DFT results

Y2Pt3Zn intermetallic (#166) by PBEsol → product of resistivity and electron mean free path in the ab plane 21.27 10⁻¹⁶ Ω m², ρλ along the c-axis 10.42 10⁻¹⁶ Ω m², Voigt-Reuss-Hill Poisson ratio ν_VRH 0.316, aggregate compressional wave velocity VP 4.357 km s⁻¹, polycrystalline transverse sound velocity 2.261 km s⁻¹, θD^el 287.6 K
BaAuGa3 intermetallic (#107) by r2SCAN-L → density of states N(E) averaged over approximately EF ± 0.2 eV 0.423 states/eV per atom
HfS2 (hafnium sulfide) (#166), +1% [0001] uniaxial strain by rev-vdW-DF2 → computed minimum direct band gap 1.962 eV
Hf2NbInC (P4/mmm) by r2SCAN → D_calc 10.85 g/cm3, average nearest-neighbor distance 2.385 Å, length of lattice vector a 4.556 Å, unit-cell parameter c 4.252 Å, mean distance between the niobium site and the 2 closest atoms 2.126 Å
ordered Sr0.5Ca0.5Sb2 (#2), -0.5% equibiaxial strain in (001) by r2SCAN → longest Ca bond length in the first coordination shell 4.198 Å, strain perpendicular to the (001) plane 0.429 %
ordered Ga0.5Al0.5O (#166) by PBEsol → density of states N(E) averaged over approximately EF ± 0.2 eV 0.023 states/eV per atom
Ag4Au2TaNbS8 (P-4m2), -1% biaxial strain in the (001) plane by r2SCAN → mean atomic volume 27 Å3/atom
Y4Sc2WO12 (yttrium scandium tungsten oxide) (#1) by PBEsol → orientationally averaged electronic relative permittivity εr,∞ 4.791, polarization-averaged long-wavelength refractive index 2.189
K2PtS2 (potassium platinum sulfide) (#36) by PET-OMat-S (machine-learned potential) → ΔEf -0.9 eV atom⁻¹
Cs2PtF4Cl2 (#139), +2% [001] uniaxial strain by PBEsol → mean atomic volume 23 Å3/atom
LuCuGe (lutetium copper germanide) (#186) by PBEsol → density of states N(E) averaged over approximately EF ± 0.2 eV 0.151 states/eV per atom, polycrystalline shear modulus in the Voigt-Reuss-Hill approximation 70.69 GPa, Young's modulus (Voigt–Reuss–Hill average) 173.9 GPa, stiffness matrix element C11 213.3 GPa, stiffness matrix element C12 79.24 GPa, stiffness matrix element C13 63.21 GPa
CsCaCO3F (#187) by HSE06 → ΔEf -2.5 eV atom⁻¹
ZrNbPd2Ga2 (Pm) by PBEsol → mean atomic volume 16 Å3/atom
Mg2Sc6O (Fm-3m) by HSE06 → density of states N(E) averaged over approximately EF ± 0.2 eV 0.660 states/eV per atom
NbHf2SiC4 (#156) by r2SCAN+D3(BJ) → ΔEf -0.2 eV atom⁻¹
HfSn2Se6 (hafnium tin selenide) (#12) by SCAN+rVV10 → mean atomic volume 26 Å3/atom
Ba2AsTaO6 (#225) by TASK → CBM effective mass 0.75 mₑ
ZnNiP (zinc nickel phosphide) (#216) by PBEsol → ΔEf -0.2 eV atom⁻¹
Ta3Mo5 intermetallic (#69) by HSE06 → mean atomic volume 16 Å3/atom
tetragonal HfO2, -1.5% equibiaxial strain in (110) by LDA+SOC → mean atomic volume 10 Å3/atom [measured: unstrained HfO2 (P21/c): volume 11.53 Å³/atom (diffraction)]
ordered Ti5Al0.5Ga0.5 (#12) by LDA → density of states N(E) averaged over approximately EF ± 0.4 eV 1.312 states/eV per atom
CsNaS (cesium sodium sulfide) (#194) by TASK → computed bandgap 4.7 eV
Ba6Na2CdIn3 intermetallic (#71) by HISS → computed bandgap 0.0 eV
HfNbSe4 (hafnium niobium selenide) (#10) by r2SCAN+D3(BJ) → D_calc 6.954 g/cm3, average nearest-neighbor distance 2.619 Å, length of lattice vector a 6.202 Å, unit-cell edge length b 3.604 Å, unit-cell parameter c 6.274 Å, lattice parameter β (conventional cell) 90.12 degrees